When lanthanum orthoniobate (Pmc21) is calculated with DFT (PBE), the mean atomic volume is 13.7 Å3/atom. In the lab, LaNbO4 (C2/c) shows a volume of 13.85 Å³/atom (diffraction).

When ω-elemental tantalum is calculated with DFT (PBEsol), the mean atomic volume is 18.1 Å3/atom. Experimentally, Ta (P-421m) has a volume of 18.34 Å³/atom (diffraction).

We ran DFT (PBEsol) on Ni2YP2 (I4/mmm) and found that its mean atomic volume is 13.6 Å3/atom.

We ran DFT (PBEsol) on Ge2SiN4 (Pm) and found that its mean atomic volume is 11.7 Å3/atom.

We ran DFT (PBEsol) on ordered Ta0.5Nb0.5W (C2/m) (C2/m order with 67% unlike pairs) and found that its mean atomic volume is 16.5 Å3/atom.

We ran GFN1-xTB (tight binding) on ordered W0.25Mo0.75S0.75Se1.25 (P3m1) (+1.5% biaxial strain in the (0001) plane) and found that its mean atomic volume is 19.3 Å3/atom.

When NiAs2O6 (P-31m) is calculated with DFT (PBEsol), the mean atomic volume is 9.7 Å3/atom.

We ran PET-MAD-S 1.6+D3(BJ) (machine-learned potential) on Al2InN3 (P3m1) (-3% uniaxial strain along [1-100]) and found that its mean atomic volume is 11.8 Å3/atom.

When FePSe3 (R-3) (-1% biaxial strain in the (0001) plane) is calculated with PBE+D3(BJ) (remark: doubtful), the mean atomic volume is 18.6 Å3/atom. Measurements on unstrained FePSe3 (R3) find a volume of 22.43 Å³/atom (diffraction).

We ran DFT (PBE) on sodium monoxide (Pn-3m) and found that its mean atomic volume is 21.5 Å3/atom. In experiments on Na2O (Fm-3m), the volume is 14.25 Å³/atom (diffraction).

We ran DFT (PBE) on FeCo2Pd (P4mm) (+2.4% biaxial strain in the (110) plane) and found that its mean atomic volume is 12.6 Å3/atom.

We ran DFT (PBEsol) on WSnO5 (Cm) (-0.75% biaxial strain in the (001) plane) and found that its mean atomic volume is 12.6 Å3/atom.